First-principles data

silicon disulfide, ultrathin sheet by DFT (PBE) -> a-axis length 5.941 Å, b-axis lattice constant 8.105 Å, out-of-plane distance between the outermost atoms 3.074 Å
Sn2TeSe, sheet by DFT (LDA) -> a-axis length 4.322 Å, mean nearest-neighbor separation 2.783 Å, out-of-plane distance between the outermost atoms 2.959 Å, nearest-neighbor distance averaged over Te atoms 2.896 Å
LaAl2Ge2 in P-3m1 by DFT (PBE) -> a-axis length 4.347 Å, cell length c 7.001 Å, volumetric mass density 4.901 g/cm³, mean nearest-neighbor separation 2.696 Å, shortest interatomic contact 2.584 Å; vs measured: a = 4.297, c = 7.013 Å (powder, X-ray diffraction)
In2GaAlO6 in P-6m2, Cd at the Al position, on 1 of 4 sublattice sites by DFT (PBEsol) -> a-axis length 3.332 Å, cell length c 12.05 Å, average bond length at the dopant site (5 nearest neighbors) 2.132 Å, relative change in volume per atom 2.934 %
Li2Co3NbO8 in R-3m by DFT (PBE) -> a-axis length 5.835 Å, cell length c 14.03 Å
FeB-type manganese monoboride in Pnma by DFT (PBE) -> a-axis length 5.454 Å, b-axis lattice constant 2.986 Å, cell length c 4.116 Å, volumetric mass density 6.515 g/cm³, mean nearest-neighbor separation 1.986 Å, shortest interatomic contact 1.805 Å; vs measured: a = 5.539, b = 2.962, c = 4.127 Å (single crystal, 295 K, single-crystal X-ray diffraction, on the paper's own axes), density 6.2 g/cm³ (288 K)
HfZrNbN3 in C2 by DFT (PBEsol) -> a-axis length 5.466 Å, b-axis lattice constant 9.535 Å, cell length c 3.164 Å, volumetric mass density 9.988 g/cm³, mean nearest-neighbor separation 2.213 Å, average distance d_avg from Nb to the 6 nearest atoms 2.251 Å
Ba2ZrTiO6 in Fm-3m, vanadium at the Zr position, on 1 of 4 sublattice sites by DFT (PBEsol) -> a-axis length 8.108 Å, average bond length at the dopant site (6 nearest neighbors) 1.989 Å, relative change in volume per atom -1.257 %
wurtzite CdS in P63mc, Bi substituting for S, 1 in 18 by DFT (PBEsol) -> a-axis length 4.139 Å, cell length c 6.810 Å, average bond length at the dopant site (4 nearest neighbors) 2.797 Å, relative change in volume per atom 2.233 %
SnCuPF in P4/mmm by DFT (PBEsol) -> a-axis length 3.888 Å, cell length c 4.477 Å
Zn4S3Se in P3m1 by DFT (PBE) -> a-axis length 3.896 Å, cell length c 25.49 Å
ZrN in P63/mmc, C substituting for N, 1 in 18 by DFT (PBE) -> a-axis length 3.198 Å, cell length c 5.504 Å, average bond length at the dopant site (6 nearest neighbors) 2.298 Å, relative change in volume per atom 0.435 %
K3NaS2O8 in P-3m1, Cs substituting for K (20-fold site), 1 in 9 by DFT (PBEsol) -> a-axis length 5.717 Å, cell length c 7.402 Å, average distance from the dopant site to its nearest neighbor 2.779 Å, relative change in volume per atom 3.256 %
InGa5N6 in P1 by DFT (r2SCAN) -> a-axis length 3.241 Å, b-axis lattice constant 5.280 Å, cell length c 8.623 Å
LiAg, (110) thin film, roughly 13 angstroms thick by DFT (PBE) -> a-axis length 3.176 Å, b-axis lattice constant 4.492 Å, mean nearest-neighbor separation 2.728 Å, out-of-plane distance between the outermost atoms 11.61 Å
HfTiN2 in P4/mmm, O at the N position (next to 2 Hf and 4 Ti), on 1 of 16 sublattice sites by DFT (PBEsol) -> a-axis length 3.103 Å, cell length c 4.365 Å, average bond length at the dopant site (6 nearest neighbors) 2.313 Å, relative change in volume per atom 0.402 %
CaCdBiF in P4/nmm, Se at the Bi position, on 1 of 8 sublattice sites by DFT (r2SCAN) -> a-axis length 4.272 Å, cell length c 10.08 Å, average bond length at the dopant site (4 nearest neighbors) 3.003 Å, relative change in volume per atom 1.045 %
GaAl5As6 in Pmm2, S at the As position (site 2 of 4), on 1 of 12 sublattice sites by DFT (PBEsol) -> a-axis length 4.041 Å, b-axis lattice constant 11.99 Å, cell length c 5.653 Å, average bond length at the dopant site (4 nearest neighbors) 2.453 Å, relative change in volume per atom -0.695 %
A15 Zr3Sn by DFT (r2SCAN) -> a-axis length 5.637 Å; vs measured: a = 5.634 Å (beta-W type, Guinier X-ray diffraction)
ZrTi2 in P-6m2, Mo at the Zr position, on 1 of 12 sublattice sites by DFT (r2SCAN) -> a-axis length 4.715 Å, cell length c 2.923 Å, average bond length at the dopant site (11 nearest neighbors) 2.912 Å, relative change in volume per atom -1.012 %
C15 MgZn2 in Fd-3m by DFT (PBEsol) -> a-axis length 7.250 Å
Ga5As2Sb3 in Cm, Si at the Sb position (site 2 of 3), on 1 of 9 sublattice sites by DFT (PBEsol) (remark: doubtful) -> a-axis length 7.250 Å, cell length c 17.22 Å, average bond length at the dopant site (4 nearest neighbors) 2.406 Å
RuCuAl2 in P4/mmm by DFT (PBEsol) -> a-axis length 3.040 Å, cell length c 5.657 Å, volumetric mass density 6.944 g/cm³, mean nearest-neighbor separation 2.562 Å, shortest interatomic contact 2.550 Å
NaMnSb in P4/nmm, Cr at the Mn position, on 1 of 8 sublattice sites by DFT (PBEsol) -> a-axis length 4.286 Å, cell length c 7.438 Å, average bond length at the dopant site (4 nearest neighbors) 2.705 Å, relative change in volume per atom -0.880 %